r2SCAN meta-GGA predicts that SmRhO3 [Pnma] has a shear modulus of 74 GPa and a Young's modulus E of 199 GPa.
r2SCAN meta-GGA gives Hf4ON [P21/c] a shear modulus of 117 GPa and a Young's modulus E of 291 GPa.
r2SCAN meta-GGA gives 1:2 ordered perovskite barium calcium niobate a shear modulus of 78 GPa and a Young's modulus E of 196 GPa.
r2SCAN meta-GGA gives Lu2Ag2Sn [P4/mbm] a shear modulus of 38 GPa and a Young's modulus E of 100 GPa.
r2SCAN meta-GGA predicts that GeTe₆V [No. 12] has a shear modulus of 11 GPa and a Young's modulus E of 26 GPa.
r2SCAN meta-GGA predicts that nickeline (nickel arsenide) has a shear modulus of 58 GPa and a Young's modulus E of 153 GPa.
r2SCAN+U gives Al₄CoO₈Zn [No. 216] a shear modulus of 105 GPa and a Young's modulus E of 270 GPa.
r2SCAN meta-GGA predicts that NiAs-type barium oxide has a shear modulus of 30 GPa and a Young's modulus E of 79 GPa. In the lab, BaO (cubic, Fm-3m) shows a shear modulus of 36 GPa (single crystal, 298 K, Hill average from single-crystal moduli).
r2SCAN meta-GGA predicts that C₂Fe₁₄Ga₃Y₂ [No. 12] has a shear modulus of 70 GPa and a Young's modulus E of 178 GPa.
r2SCAN meta-GGA gives CALYO [No. 107] a shear modulus of 116 GPa and a Young's modulus E of 287 GPa.
r2SCAN meta-GGA predicts that SrZnOS [P63mc] has a shear modulus of 34 GPa and a Young's modulus E of 87 GPa.
r2SCAN+rVV10 gives TlYSe2 [R-3m] a shear modulus of 27 GPa and a Young's modulus E of 67 GPa.
r2SCAN meta-GGA gives Au₇Zn [No. 225] a shear modulus of 16 GPa and a Young's modulus E of 45 GPa.
r2SCAN+rVV10 predicts that La₂O₅Zr [No. 62] has a shear modulus of 63 GPa and a Young's modulus E of 165 GPa.
r2SCAN meta-GGA predicts that Ga₂NV₃ [No. 213] has a shear modulus of 122 GPa and a Young's modulus E of 309 GPa.
DFT (PBEsol) gives Ca16Sn15SiO48 [P-1] a shear modulus of 83 GPa and a Young's modulus E of 212 GPa.
DFT (PBEsol) predicts that KBiTe2 [R-3m] has a shear modulus of 16 GPa and a Young's modulus E of 39 GPa.
r2SCAN meta-GGA predicts that Ge2ON2 [Cmc21] has a shear modulus of 66 GPa and a Young's modulus E of 157 GPa.
r2SCAN+rVV10 gives Mn₂Rh [No. 139] a shear modulus of 76 GPa and a Young's modulus E of 194 GPa.
r2SCAN meta-GGA predicts that Mg₁₅O₄₈OsSi₁₆ [No. 8] has a shear modulus of 107 GPa and a Young's modulus E of 276 GPa.
r2SCAN meta-GGA gives lithium magnesium phosphate [No. 62] a shear modulus of 66 GPa and a Young's modulus E of 161 GPa.
r2SCAN meta-GGA gives Cr₂GeO₆ [No. 136] a shear modulus of 130 GPa and a Young's modulus E of 335 GPa.
r2SCAN meta-GGA gives F₃Li₄ [No. 129] a shear modulus of 25 GPa and a Young's modulus E of 62 GPa.
r2SCAN meta-GGA gives Sc2NS [P63/mmc] a shear modulus of 109 GPa and a Young's modulus E of 262 GPa.
r2SCAN meta-GGA predicts that Mn₂Si₂Y [No. 139] has a shear modulus of 90 GPa and a Young's modulus E of 219 GPa.
r2SCAN meta-GGA predicts that CaZrAs2 [R-3m] has a shear modulus of 52 GPa and a Young's modulus E of 127 GPa.
r2SCAN meta-GGA predicts that Pt₇S₈Sn₈Tc [No. 1] has a shear modulus of 61 GPa and a Young's modulus E of 157 GPa.
DFT (PBEsol) predicts that CNTi₂ [No. 166] has a shear modulus of 208 GPa and a Young's modulus E of 502 GPa. As measured, CNTi2 (alloy, Fm-3m) has a Young's modulus of 430 GPa (sound velocity).
r2SCAN+U+rVV10 gives bismuth nickelate [No. 2] a shear modulus of 67 GPa and a Young's modulus E of 173 GPa.
r2SCAN meta-GGA predicts that YB2C2 [P4/mbm] has a shear modulus of 131 GPa and a Young's modulus E of 318 GPa. In experiments on it, the shear modulus is 87 GPa (polycrystal) and the Young's modulus is 207 GPa (polycrystal).
r2SCAN+U gives O₄ScW [No. 65] a shear modulus of 102 GPa and a Young's modulus E of 264 GPa.
r2SCAN meta-GGA predicts that AsLiRh₂ [No. 225] has a shear modulus of 76 GPa and a Young's modulus E of 201 GPa.